Pb<sub>3</sub>AuRh<sub>4</sub> (space group P4/mmm, no. 123) was studied in BEEF-vdW, where its density of states within about 0.2 eV of the Fermi level equals 0.463 states/eV per atom.
PtVSr<sub>2</sub>O<sub>6</sub> (space group Fm-3m, no. 225) was studied in DFT (PBEsol) (remark: doubtful), where its density of states within about 0.2 eV of the Fermi level equals 0.626 states/eV per atom.
C<sub>6</sub>H<sub>3</sub>F<sub>5</sub>O<sub>3</sub>Se (space group P-1, no. 2) (at 1 GPa) was studied in HSE06+D3(BJ), where its volume equals 10.9 Å³ per atom.
SnPdSc (space group P-62m, no. 189) (+1% uniaxial strain along [0001]) was studied in DFT (r2SCAN), where its volume equals 19.6 Å³ per atom.
Within DFT (PBEsol), ordered Sr<sub>0.5</sub>Ca<sub>0.5</sub>PbSe<sub>2</sub> (space group Imma, no. 74) is found to have an energy of formation of -1.27 eV per atom.
Within MACE-MPA-0 (machine-learned potential), UCoGa (space group P-62m) (+2.4% biaxial strain in the (0001) plane) is found to have an energy relative to the unstrained cell of 7.317 meV/atom and a mean in-plane stress, positive in tension of 2.824 GPa.
Within MACE-MPA-0 (machine-learned potential), ordered Ta<sub>0.5</sub>Nb<sub>0.5</sub>Pd<sub>2</sub> (space group Cmmm, no. 65) (+2% biaxial strain in the (001) plane, other dimensions held) is found to have an energy relative to the unstrained cell of 19.46 meV/atom and a mean in-plane stress, positive in tension of 9.058 GPa.
Cu<sub>2</sub>Cd<sub>4</sub>S<sub>5</sub>O (space group C2/m, no. 12) (on the lattice of Ca4Cu2S5O) was studied in DFT (r2SCAN), where its density of states within about 0.4 eV of the Fermi level equals 0.171 states/eV per atom.
Within hybrid DFT (HSE06), ZnSiP<sub>2</sub> (space group Pna2<sub>1</sub>, no. 33) (-0.75% uniaxial strain along [100]) is found to have a lattice constant a of 6.418 Å, a lattice constant b of 7.615 Å, a lattice constant c of 6.214 Å, a density of 3.399 g/cm³, a mean distance to the nearest neighbour of 2.269 Å and a shortest distance from Si to its first shell of neighbours of 2.232 Å. Experiment gives unstrained ZnSiP2 (I-42d) a density of 3.39 g/cm³ (X-ray).
BaSrPb2Se4 (space group P2/m) was studied in DFT (PBEsol), where its volume equals 30.6 Å³ per atom.
Within DFT (r2SCAN), SrYAgSe3 (space group Cmcm) is found to have an energy of formation of -1.75 eV per atom.
W<sub>5</sub>Ta<sub>4</sub>Cu (space group P4/mmm, no. 123) was studied in PET-OMAD-S (machine-learned potential), where its bulk modulus equals 233 GPa.
B1 PuSb (+1.5% biaxial strain in the (001) plane) was studied in PBEsol+SOC, where its net moment equals 2.34 μB per atom. When unstrained PuSb (Fm-3m) is measured, the saturation moment per atom is 0.34 μB (single crystal, 5 K, SQUID magnetization).
Within DFT (r2SCAN), Sn<sub>2</sub>CoCu<sub>4</sub>Ag (space group Pmm2, no. 25) (+2% biaxial strain in the (010) plane, other dimensions held) is found to have a net moment of 0.21 μB per atom.
GaAl<sub>2</sub>WHf<sub>2</sub> (space group C2/m, no. 12) (+2.25% shear strain between [001] and [010]) was studied in DFT (r2SCAN), where its density of states within about 0.2 eV of the Fermi level equals 0.544 states/eV per atom, its energy relative to the unstrained cell equals 2.515 meV/atom and its shear stress equals 2.081 GPa.
Ti2Rh2GaAl (space group P-6m2) was studied in optPBE-vdW, where its density of states within about 0.2 eV of the Fermi level equals 0.679 states/eV per atom.
Within MACE-MPA-0 (machine-learned potential), TlDySe<sub>2</sub> (space group R-3m, no. 166) is found to have a volume of 29.7 Å³ per atom.
S (space group Pnnm, no. 58) (at 3 GPa) was studied in r2SCAN+D3(BJ), where its calculated band gap equals 1.93 eV. Experiment gives S (Fddd) at ambient pressure a band gap of 2.65 eV (298 K).
Within rVV10, CaH<sub>2</sub>S<sub>2</sub> (space group P-3m1, no. 164) (on the lattice of SrH2S2) is found to have a bulk modulus of 10 GPa.
Within DFT (PBEsol), an atomically thin sheet of ordered GaTe<sub>0.5</sub>Se<sub>0.5</sub> (remark: doubtful) is found to have an electron affinity of 4.17 eV.
Within r2SCAN+rVV10, CS<sub>2</sub> (space group P4<sub>2</sub>/mnm, no. 136) (remark: doubtful) is found to have a hole mass (harmonic mean over directions) of 1.147 m_e.
CuInSn (space group P4mm) was studied in optB88-vdW, where its energy of formation equals 0.12 eV per atom.
PdTl<sub>2</sub>F<sub>3</sub>Br (space group Amm2, no. 38) was studied in rMGGAC, where its hole mass (harmonic mean over directions) equals 0.702 m_e.
Within DFT (PBEsol), Ni<sub>2</sub>PdPtFe<sub>2</sub> (space group P4/mmm, no. 123) is found to have a calculated band gap of 0.00 eV.
Within evGW0@r2SCAN, BiAs<sub>3</sub>Se<sub>6</sub> (space group P2<sub>1</sub>/m, no. 11) (+1.5% biaxial strain in the (001) plane) is found to have a calculated smallest direct gap of 1.143 eV.
Within DFT (PBEsol), VTi<sub>3</sub>C<sub>2</sub>P<sub>2</sub> (space group P-3m1, no. 164) (+1.2% uniaxial strain along [0001]) is found to have a volume of 11.9 Å³ per atom.
RuSi (space group P2<sub>1</sub>/c, no. 14) (on the lattice of FeSi) was studied in DFT (r2SCAN), where its density of states within about 0.2 eV of the Fermi level equals 0.384 states/eV per atom.
Fe<sub>2</sub>AgSbTe<sub>4</sub> (space group Ama2, no. 40) was studied in r2SCAN+rVV10 (remark: not the ground state), where its density of states within about 0.4 eV of the Fermi level equals 0.466 states/eV per atom, its spin polarisation near the Fermi level equals -52.12 % and its largest spin moment on one atom equals 3.440 μB.
cubic double perovskite NbAlSr<sub>2</sub>O<sub>6</sub> (+2.25% biaxial strain in the (111) plane) was studied in HISS, where its volume equals 12.0 Å³ per atom.
Within DFT-LDA, Cr<sub>3</sub>C<sub>2</sub> (space group Pnma, no. 62) (at 4.5 GPa) is found to have a density of states within about 0.4 eV of the Fermi level of 0.690 states/eV per atom.
Within DD-RSH-CAM, MgSiO3 post-perovskite (space group Cmcm) is found to have a calculated band gap of 9.04 eV. When MgSiO3 (enstatite, Pbca) is measured, the band gap is 8.8 eV (300 K, normal-incidence specular reflectance).
TeSe<sub>2</sub> (space group C2, no. 5) was studied in r2SCAN+rVV10, where its energy of formation equals -0.01 eV per atom.